First-principles data

| Formula | Symmetry | System | measured | Method | Remark | Result |
|---|---|---|---|---|---|---|
| Al2AsP | Imm2 | - | - | PET-OMAD-S (machine-learned potential) | without LO-TO splitting | highest Γ-point phonon frequency 283 cm^-1 |
| LaNi$_{4}$Au | P$\bar{6}$m2 | on the lattice of LaNi4Cu | - | DFT-PBEsol | - | net magnetic moment μ 0.1 μB/atom |
| perovskite gadolinium scandium oxide | - | +1.6% uniaxial strain along [010], other dimensions held | - | DFT (r2SCAN) | - | reciprocal of the direction-averaged inverse hole effective mass 1.082 m_e; max. atomic spin moment m$_{s}$ 6.755 Bohr magnetons |
| ScInN2 | R-3m | at 2 GPa | - | GW (G₀W₀@PBE) | - | calculated E$_{g}$^dir 3.135 eV |
| Si4C | C2/m | - | - | GFN1-xTB (tight binding) | - | volume 18 Å³/atom |
| alpha-cristobalite germanium oxide | P4$_{1}$2$_{1}$2 | +0.8% biaxial strain in the (110) plane | unstrained GeO2 (P42/mnm): volume = 9.26 Å³/atom (diffraction) | MACE-MPA-0 (machine-learned potential) | - | volume 16 Å³/atom |
| PbZnSeTe | R3m | - | - | PET-OMAD-S (machine-learned potential) | - | volume 25 Å³/atom |
| RbLaCuO$_{3}$ | Imm2 | - | - | PW91 | without LO-TO splitting | highest Γ-point phonon frequency 504 cm^-1 |
| La$_{3}$LuO$_{6}$ | P3m1 | - | - | DFT (r2SCAN) | - | calculated E$_{g}$^dir 4.408 eV |
| LuCdGe | P6$_{3}$mc | - | - | DFT-PBE | doubtful | volume 22 Å³/atom |
| Co2Ir | I4/mmm | at 5 GPa | - | DFT-PBEsol | - | lattice constant a 2.589 Å; c lattice constant 10.33 Å; ρ 14.86 g/cm^3; nearest-neighbor distance averaged over all atoms 2.476 Å; shortest Ir–neighbor distance in the first coordination shell 2.552 Å; maximum distance from Ir to its first-shell neighbors 2.589 Å |
| Ba$_{2}$SmPaO$_{6}$ | Fm$\bar{3}$m | - | - | DFT (r2SCAN) | - | max. atomic spin moment m$_{s}$ 4.941 Bohr magnetons |